Simulation summary

Within r2SCAN+U, YFeW2O8 (P-1) (element: O, face: (1 0 1)) is found to have a formation energy of a surface O vacancy of 4.15 eV.
Within r2SCAN meta-GGA, delafossite CuCoO2 (R-3m) is found to have a magnetic moment per atom of 0.0 μB per atom.
Within r2SCAN meta-GGA, a (100)-oriented surface of grossite CaAl4O7 is found to have an ionization energy of 7.3 eV.
Within r2SCAN+rVV10, a (20-25)-oriented surface of Mg2RhCu3 (R-3m) is found to have a work function of 4.0 eV.
Within HSE06 hybrid DFT, GeSi2S6 (I-42d) is found to have a calculated Eg^dir of 3.98 eV.
Within r2SCAN meta-GGA, Y2Pt3Al5 (Ibam) is found to have an atomic volume of 18 A^3/atom.
In experiments on CuS (Cmcm), the volume is 16.71 Å³/atom (8 K, diffraction). orthorhombic CuS (Cmcm) was studied in r2SCAN meta-GGA, where its atomic volume equals 17 A^3/atom.
Within the study of a defect (r2SCAN, against HSE06's band edges), interstitial Cl in La2Ti2O7 (P21) is found to have a ΔEf of the defect at midgap under optimal growth conditions for its formation of 3.94 eV and a formation energy of the interstitial with the Fermi level at midgap, referenced to the pure element of 2.74 eV.
Pr2MgSb4 (P-4m2) was studied in r2SCAN+rVV10, where its compression modulus equals 58 GPa.
Copper at an interstitial site in NiPt3Si4 (P21/m) was studied in r2SCAN meta-GGA (remark: with one Ni atom pushed out of its site, with the framework broken), where its binding energy of a single interstitial Cu atom equals -1.42 eV.
A (112)-oriented surface of ZnSnBi2 (I-42d) was studied in r2SCAN+rVV10, where its E_surf equals 0.6 J/m^2.
Within r2SCAN+rVV10, AgCdAlS3 (Cm) is found to have a shear modulus μ of 17 GPa and an E-modulus of 47 GPa.
Zr3As (P42/n) was studied in r2SCAN meta-GGA, where its ΔEf equals -0.8 eV per atom.
Within r2SCAN meta-GGA, TbAu6Zn6 (Immm) (remark: 4f moments left out) is found to have a magnetic moment per atom of 0.0 μB per atom.
A (11-20)-oriented surface of Hf6CoAl2 (P-62m) was studied in r2SCAN meta-GGA, where its r2SCAN E_ads(H2, molecular) equals -0.42 eV.
Within r2SCAN meta-GGA, a (21-30)-oriented surface of Zr5Sn3B (P63/mcm) is found to have an E_surf of 1.6 J/m^2.
A (001)-oriented surface of Ba2NbO4 (I4/mmm) was studied in r2SCAN meta-GGA, where its E_surf equals 0.5 J/m^2.
Within r2SCAN+rVV10, Ag3PbS4 (I-42m) is found to have an atomic volume of 24 A^3/atom.
Within rev-vdW-DF2, 2H-SnS2 (P-3m1) is found to have a sliding energy barrier of 2.18 meV/Å^2 and an energy barrier for interlayer sliding at the more resistant gap if two exist of 2.18 meV/Å^2.
SrMg7Al16Ge8N32 (I-42m) was studied in r2SCANh, where its magnetic moment per atom equals 0.0 μB per atom.
Within the study of adsorption in HSE06+D4 (starting from r2SCAN's structures), the (110) surface of TmPd2In (Fm-3m) is found to have a ΔE_ads of H (HSE06-D4) of -0.56 eV, a ΔE_ads of S (HSE06-D4) of -2.34 eV and a hydrogen adsorption energy minus sulfur adsorption energy using HSE06 with the D4 dispersion correction of 1.78 eV.
Within r2SCAN meta-GGA, Lu2Co3Al (R-3m) is found to have a D_calc of 9.75 g/cm^3, a formation energy ΔEcp relative to the most competing phases of 15 meV atom⁻¹, a cohesive energy (E_coh) of 4.71 eV per atom and a DOS(EF) of 0.67 per eV per atom.
Within r2SCAN meta-GGA, a (0001)-oriented surface of Ti2Ni3Si (P63/mmc) is found to have an O adsorption energy (r2SCAN) of -1.513 eV.
Within r2SCAN meta-GGA, Y10Pb3Sn3 (P-62m) is found to have a ΔEf of -0.8 eV per atom.
Within r2SCAN+rVV10, CaCd3Se4 (P-43m) is found to have a ΔEf of -1.0 eV per atom.
Within r2SCAN meta-GGA, CdBe4Te5 (I-4m2) is found to have a calculated energy band gap of 2.2 eV.
TaIr3Al2 (P4/mmm) was studied in r2SCAN meta-GGA, where its ΔEf equals -1.0 eV per atom.
Within the study of doping limits (r2SCAN+rVV10, against HSE06's band edges), CuMg2InSe4 (Cm) is found to have a depth of the n-type pinning level below the bottom of the conduction band of -0.21 eV and a p-type Fermi-level pinning energy above the valence-band maximum of 0.30 eV.
Within r2SCAN meta-GGA, a (10-17)-oriented surface of Li3YNi8 (R3m) is found to have an E_surf of 1.7 J/m^2.
Within r2SCAN+U, GeV2O6 (P-1) is found to have a shear modulus μ of 69 GPa and an E-modulus of 181 GPa.
Within r2SCAN meta-GGA, Li4Cu3Mn5O16 (Cm) is found to have a ΔEf of -1.7 eV per atom.
Hf5CN3F (R3m) (no spin) was studied in r2SCAN meta-GGA, where its D_calc equals 11.60 g/cm^3, its cohesive energy (E_coh) equals 7.15 eV per atom and its DOS(EF) equals 0.449 per eV per atom.